Simulation summary

Zr2IrP [P21/m], (001) surface, 14.1 Å film; r2SCAN; ⟨d_NN⟩ 2.580 angstrom; film thickness t from the outermost nuclear positions 12.74 angstrom; separation of the closest pair of atoms 2.480 angstrom
SrNiCu2 [R3m], neutral Cu vacancy (site 2 of 2), 32-atom cell; r2SCAN; density of states N(E) averaged over approximately E_F ± 0.4 eV 0.513 states/eV per atom
Sc2SbS [R-3m], Te substituting for S, 1 in 7; HSE06; density of states N(E) averaged over approximately E_F ± 0.4 eV 0.351 states/eV per atom
delafossite LaCuO2 [R-3m]; HSE06; calculated max. energy gap near E_F 3.827 eV; calculated electronic gap between occupied and empty levels 3.827 eV
GaAlAsSb [Cm]; PBEsol; bulk modulus B 71 GPa
Y₂PdAuAl₄ (010) surface [Amm2], slab thickness = 4.3 Å; r2SCAN; work function 3.96 eV
Mg₄TiSiO₈ [C2/m], neutral O vacancy (next to 3 Mg and 1 Ti), 28-atom host supercell, chemical potentials taken from the elemental phases; r2SCAN+D3(BJ)-ATM; formation energy E_f 6.86 eV
RuPt₂Al₄ [R3̄m], Ag substituting for Pt, substitution level 1/8; PET-OMat-S (machine-learned potential); substitution energy E_sub 2.24 eV
WPt₅ (010) surface [Cmmm], slab thickness = 5.9 Å; optB88-vdW; work function 5.04 eV
In₈P₇As [Amm2], neutral In vacancy (site 2 of 6), 32-atom host supercell, chemical potentials taken from the elemental phases; SevenNet-l3i5+D3(BJ) (machine-learned potential); formation energy E_f 2.96 eV
C40 chromium disilicide [P6₂22], Cd substituting for Si, 2.08% Cd substitution; LDA; calculated max. energy gap near E_F 0.231 eV; calculated electronic gap between occupied and empty levels 0.000 eV [measured: undoped CrSi2 (P6222): band gap 0.3 eV (approximate value)]
Sn₂InSbSe₅ [Cmc2₁]; HSE12s; calculated E_g (direct) 1.370 eV
InSnBr₃ (112̄0) surface [R3c], slab thickness = 11.9 Å; PBEsol (remark: doubtful: the cells may differ in a second way, such as a distortion that only some of them made, so their differences needn't come from the stated change); electron affinity (EA) 3.64 eV
BaSrNCl (112̄0) surface [R3m], slab thickness = 11.8 Å; r2SCAN+D4+SOC; surface energy 0.67 J/m^2
V₅Cr₄Ni (110) surface [P4/mmm], slab thickness = 6.1 Å; BLYP; calculated VBM–CBM gap 0.00 eV
Sc₄PtPd₂Zn [R3̄m], Ta substituting for Sc (14-fold site), substitution level 1/16; r2SCAN; cell length a 4.647 angstrom; lattice constant c 23.01 angstrom; doped-site bond distance d_avg, averaged over the 14 nearest neighbours 3.006 angstrom; relative change in mean atomic volume -0.252 %
Ti₂WSeTe₅ [Cm]; HSE12; density of states N(E) averaged over approximately E_F ± 0.4 eV 0.410 states/eV per atom
Ca₂NiZn₇ [C222]; HISS (remark: doubtful); density of states N(E) averaged over approximately E_F ± 0.4 eV 0.324 states/eV per atom
Pd₈AgTe₂ (100) surface [C2/m], slab thickness = 13.8 Å; PET-MAD-S 1.6 (machine-learned potential); surface energy 0.70 J/m^2
Sc₃Te₂Se₂ [P1̄]; r2SCAN+D3(BJ); density of states N(E) averaged over approximately E_F ± 0.4 eV 0.363 states/eV per atom
Ni₆ZnGa₈ [R3̄]; PBEsol; bulk modulus B 143 GPa
In4Al3PAs6 [R3m], Sn substituting for In (site 1 of 4), 1 in 12; r2SCAN (remark: doubtful); substitution energy E_sub 1.36 eV
Ba₂AlTe₄ [P2₁/m], neutral Te vacancy (site 2 of 3), 28-atom host supercell, chemical potentials taken from the elemental phases; PBEsol (remark: doubtful: the k-mesh, or the interpolation on it, may be too coarse); formation energy E_f 2.23 eV
Ca2MgZn4Al3 [P-4m2], neutral Zn vacancy (site 1 of 3), 30-atom cell; BEEF-vdW; density of states N(E) averaged over approximately E_F ± 0.4 eV 0.450 states/eV per atom
Li2TlSbBr6 [R-3], Se substituting for Br, 1 in 18; HSE06; calculated max. energy gap near E_F 2.695 eV; calculated electronic gap between occupied and empty levels 0.000 eV
protactinium(IV) chloride (001) surface [I4₁/amd], slab thickness = 11.2 Å; r2SCAN; electron affinity (EA) 4.77 eV
K₂SrSnBr₆ [R3], Te substituting for Br (site 2 of 2), 8.33% Te substitution; PBEsol; total spin magnetic moment of the cell 1 μ_B; largest single-site spin moment (m_max) 0.251 μ_B
BaCa₃Ge₂ (110) surface [Pmc2₁], slab thickness = 8.6 Å; r2SCAN+D3(BJ); VBM depth below vacuum 2.39 eV
Y3Au2Ge4 [C2/m]; LDA (remark: doubtful: it includes the strain energy of another functional's geometry); heat of formation -0.81 eV atom⁻¹
GeSi₇C₇Sn [Cm], neutral Ge on the Si site (site 5 of 7), 48-site supercell; optB88-vdW; density of states N(E) averaged over approximately E_F ± 0.4 eV 0.076 states/eV per atom
wolframite-type nickel(II) molybdate [P2/c], Re substituting for Mo, substitution level 1/4; HSE06 (remark: not the ground state); calculated max. energy gap near E_F 1.585 eV; calculated electronic gap between occupied and empty levels 1.185 eV; total spin magnetic moment of the cell 7 μ_B; largest single-site spin moment (m_max) 1.744 μ_B [measured: undoped NiMoO4 (P2/c): band gap 1.7 eV (polycrystal, 295 K, optical reflectance edge)]
MnCr2GeS6 [R3]; HSE06; calculated electronic gap between occupied and empty levels 1.043 eV; largest single-site spin moment (m_max) 4.455 μ_B